When Mg7Fe(O2)8 in R-3, #148 is calculated with r²SCAN, the shear modulus of elasticity is 89 GPa and the Young's modulus of elasticity is 221 GPa.
We ran harmonic phonons (r2SCAN+U, with PBEsol+U's Born charges) on alpha-Mn3O4 and found that its lowest optical phonon frequency at Γ from r2SCAN+U (negative if imaginary) is 123 cm-1, its highest Γ-point phonon frequency without LO-TO splitting (r2SCAN+U) is 642 cm-1, its r2SCAN+U frequency of the lowest cell-doubling zone-boundary phonon (imaginary modes listed as negative) is 80 cm-1, its r2SCAN+U most negative phonon frequency (0 if no imaginary modes) is 0 cm-1, its highest lattice vibrational frequency from r2SCAN with a Hubbard U correction is 675 cm-1 and its r²SCAN+U mean phonon frequency ⟨ω⟩ is 355 cm-1. Experimentally, Mn3O4 (I41/amd) has a highest zone-centre phonon of 660 cm⁻¹ (tetragonal spinel, single crystal, 300 K, Raman scattering).
When BaCdAsF (102) in P4/nmm, #129 is calculated with r2SCAN+rVV10, the χ (semilocal DFT) is 2.40 eV and the VBM depth below vacuum (semi-local functional) is 3.69 eV.
We ran r²SCAN on NiAs-type BeSe (21-30) (remark: perhaps lowered by a distortion) and found that its γ_surf is 0.16 J/m^2.
We ran r²SCAN on monoclinic CoSb2 and found that its shear modulus of elasticity is 73 GPa and its Young's modulus of elasticity is 179 GPa.
We ran r2SCAN+rVV10 on PbSb2Te4 in R-3m, #166 and found that its mass density is 6.87 g cm⁻³, its energy above the convex hull of competing phases is 11 meV per atom and its cohesive energy E_c is 2.90 eV atom⁻¹.
When the (114) surface of HfNb2B4 in Immm is calculated with r²SCAN, the γ_surf is 3.24 J/m^2.
When Zn2BeO3 in Imm2, #44 is calculated with r²SCAN, the shear modulus of elasticity is 65 GPa and the Young's modulus of elasticity is 174 GPa.
When InSiTe3 in P-31m, #162 is calculated with r2SCAN+rVV10, the shear modulus of elasticity is 16 GPa and the Young's modulus of elasticity is 40 GPa.
We ran r²SCAN on Pb2O3 in P21/c, #14 and found that its separation between the self-trapped electron level and the bottom of the conduction band is 0.77 eV, its self-trapping energy of the electron polaron is 0.02 eV and its electron self-trapping energy at a metal or metalloid site is 0.02 eV.
We ran r²SCAN on Ta2VOs in Fm-3m, #225 (remark: the magnetic order is undecided) and found that its max. atomic moment is 0.57 μ_B, its net magnetization is 0.00 T, its magnitude of the spin polarization at the Fermi level is 0.00 % and its FM stabilisation energy against the most favourable competing order is 0.0 meV per magnetic atom.
We ran GGA-PBEsol on Sc3Bi2S in Immm, #71 and found that its shear modulus of elasticity is 39 GPa and its Young's modulus of elasticity is 99 GPa.
We ran r²SCAN on Gd3Hg5 in Cmcm, #63 (remark: the magnetic order is undecided) and found that its net magnetization is 0.00 Bohr magnetons per atom.
We ran r²SCAN on V_N^0 in Y4Ga2N in I4/mmm, #139 (N-rich) and found that its E_f is 3.96 eV.
We ran RPBE on ZnPbBiAs (01-15) in R3m, #160 (remark: perhaps lowered by a distortion) and found that its γ_surf is 0.13 J/m^2.
When NaTaN2 in R-3m, #166 is calculated with r²SCAN, the mass density is 8.11 g cm⁻³, the energy above the convex hull of competing phases is -171 meV per atom and the cohesive energy E_c is 5.76 eV atom⁻¹.
When CaPtP in Pmc21, #26 is calculated with r²SCAN, the E_form is -1.29 eV atom⁻¹.
When Cr3Si-type Mo3Pt (310) is calculated with r2SCAN+rVV10, the workfunction is 4.54 eV.
We ran r²SCAN on CrMn8Ni9Al18 in C2/m, #12 and found that its shear modulus of elasticity is 81 GPa and its Young's modulus of elasticity is 198 GPa.
When CdGeN2 in I-42d, #122 is calculated with r²SCAN, the bulk modulus B is 163 GPa.
When V_O^0 in Sr6Nb7O21 in R-3, #148 is calculated with r²SCAN, the vacancy-induced Δμ_tot is 0.00 μ_B.
We ran r2SCAN, against HSE06's band edges on F_i in ordered In0.5Al0.5N in Pmc21, #26 and found that its donor energy level below the bottom of the conduction band is 1.75 eV, its acceptor CTL w.r.t. VBM is 0.84 eV and its distance of the deepest charge transition level from the closer band edge is 0.84 eV.
We ran HSEsol on Ga7Al8Sb17 in P1, #1 (no spin) and found that its E_form is -0.18 eV atom⁻¹.
When cubic pyrochlore Ca2Ta2O7 is calculated with an optimally tuned hybrid (PBE-based, with a spin-orbit correction), the offset of the lowest direct gap above the band gap, calculated with the optimally tuned hybrid is 0.00 eV.
We ran r²SCAN on Sc5HfC4 (401) in C2/m, #12 and found that its workfunction is 3.27 eV.
When WIr2 in Cmcm, #63 (elements: metals) is calculated with r²SCAN, the minimum site-exchange energy of two unlike atoms is 0.90 eV.
We ran r²SCAN on Ba3SiO in Pnma and found that its net magnetization is 0.00 Bohr magnetons per atom.
When LaHf3N5 in Cmcm is calculated with r²SCAN, the mass density is 10.43 g cm⁻³, the energy above the convex hull of competing phases is -46 meV per atom and the cohesive energy E_c is 7.11 eV atom⁻¹.
When YCoAl2 in Cmcm (compare: mixture) is calculated with GGA-PBEsol, the volume calculated with the PBEsol functional is 17.19 Å3/atom and the energy of formation ΔE_f (GGA-PBEsol) is -0.548 eV atom⁻¹.
We ran DD-RSH-CAM with spin-orbit coupling on Cu2GaAlSe2S2 in C2, #5 and found that its calculated band gap is 2.81 eV.
We ran r2SCAN+rVV10 on TlIn2I3 in Cmcm and found that its E_form is -0.58 eV atom⁻¹.
When YRh3C in Pm-3m, #221 is calculated with r²SCAN, the surface energy γ of the lowest-energy face in its most stable termination is 1.77 J/m^2.